Simulation summary

LiNiNbO₄ (space group P4₃22), (110) slab; the study of adsorption in HSE06 (starting from r²SCAN's structures); HSE06 adsorption energy of CO: -0.37 eV; HSE06 adsorption energy of H₂O: -0.65 eV; E_ads(CO) − E_ads(H₂O) (HSE06): 0.28 eV
Tl2Au2P2Se6 (space group C2/m); r2SCAN; enthalpy of formation: -0.28 eV atom⁻¹
MgZnSi₂P₄ (space group I4̄); r²SCAN+rVV10; total magnetic moment per atom: 0.00 μB per atom
Sc₆Pt₅Ga (space group Cmmm); r2SCAN; bulk modulus B: 132 GPa
CdGaSbTe (space group R3m), (112̄0) slab; r2SCAN; VBM depth below vacuum: 5.10 eV
scheelite SrWO4 (space group I41/a), (112) surface; r2SCAN; γ_surf: 0.64 J/m2
Ca2PrPd3 (space group Cmmm); r²SCAN+rVV10; bulk modulus B: 67 GPa
ErFeRu (space group Imma), (001) slab; r²SCAN+rVV10; γ_surf: 2.20 J/m2
Sc₂CoGa₈ (space group P4/mmm), pH: 7; a Pourbaix diagram (r²SCAN, with tabulated energies of ions and oxides); energy above the Pourbaix hull at pH = 7 and E = 0 V: 1.67 eV atom⁻¹; fraction of atoms, not counting oxygen and hydrogen, that pass into solution or the gas phase at pH 7 and a potential of 0 V: 9 %; volume of O-bearing solid corrosion products normalized to the volume of material consumed (pH 7, 0 V): 1.5
AuInTe2 (space group I-42m); r2SCAN; ⟨γ⟩_Wulff: 0.18 J/m2; fractional area of the dominant set of symmetry-equivalent faces on the Wulff polyhedron: 61 %; flatness of the minimum-surface-energy crystal shape: 3.29; elongation of the equilibrium crystal shape: 1; formation energy ΔE_f for a 5 nm crystallite: -0.270 eV atom⁻¹
AlB2-type TiB₂; PBEsol; bulk modulus B: 266 GPa; vs experiment: bulk modulus 244 GPa
Gd₂Hg (space group I4/mmm); r²SCAN+rVV10; bulk modulus B: 58 GPa
SrCrTeO₆ (space group P312); r2SCAN; calculated density: 4.93 g cm⁻³; energy relative to competing phases: 13 meV/atom; cohesive energy: 4.79 eV atom⁻¹
Na₂Ni₇O₁₄ (space group P1̄); r²SCAN+U; formation energy of a surface O vacancy: 0.87 eV
ZnBe₂Te₃ (space group Imm2); HSE06; calculated energy band gap: 2.63 eV
UZrN2 (space group R-3m); r2SCAN; total magnetic moment per atom: 0.53 μB per atom
Zn₂InPN₄ (space group Pc); r²SCAN+rVV10; calculated density: 6.01 g cm⁻³; energy relative to competing phases: 12 meV/atom; cohesive energy: 4.08 eV atom⁻¹
1T-NbS₂; r2SCAN; volume: 20.4 Å³ per atom
AlB2-type ZrB₂ (space group P6/mmm), C at an interstitial site (Cᵢ); r2SCAN (remark: with the framework broken); C–host binding energy for a single guest atom: -4.52 eV
Eu2TiO4 (space group I4/mmm); r2SCAN; calculated density: 7.43 g cm⁻³; energy relative to competing phases: -8 meV/atom; cohesive energy: 6.28 eV atom⁻¹; electronic DOS g(E_F): 0.37 per eV per atom
Zr₆Tl₂O (space group Fm3̄m); r2SCAN; volume: 20.3 Å³ per atom
Li₄Fe₃Ti₃Nb₂O₁₆ (space group P1); r2SCAN; volume: 10.6 Å³ per atom
HgZn₃Se₄ (space group P4̄3m); r2SCAN; volume: 24.3 Å³ per atom
Ag₂CdSnTe₂Se₂ (space group Fmm2), neutral Te-site vacancy (VTe); r²SCAN+rVV10; ΔM_tot per vacancy: 0.00 μ_B
VBO₄ (space group I4̄), (100) slab; r2SCAN; VBM depth below vacuum: 8.91 eV
Sr₂CaMoO₆ (space group P2₁/c), (010) slab; r2SCAN; γ_surf: 1.07 J/m2
InOsO₄ (space group P2₁/c); r2SCAN; calculated density: 8.64 g cm⁻³; energy relative to competing phases: 1 meV/atom; cohesive energy: 5.05 eV atom⁻¹
BaAg₂SiTe₄ (space group I222), (010) slab; RPBE (remark: relaxed again to a b axis 6% longer than its try's); E_ads(C) from RPBE: 4.61 eV
SrZrGeO5 (space group C2/c); HSE06; calculated smallest valence-to-conduction band separation at the same k-point: 5.52 eV
RaCa2O3 (space group P-3m1); the study of doping limits (r²SCAN, against HSE06's band edges); n-type doping limit below the conduction band minimum: 0.34 eV; p-type pinning energy relative to the VBM: 0.48 eV
Sr₈Al₇ (space group P2₁3), N at an interstitial site (Nᵢ); r2SCAN; N–host binding energy for a single guest atom: 1.69 eV; ΔV_rel(N_i): -5.9 Å3; M_tot(host cell + one N atom) − M_tot(host cell): -2.45 μ_B
Ga₂SiS (space group I4̄2d); r2SCAN; total magnetic moment per atom: 0.00 μB per atom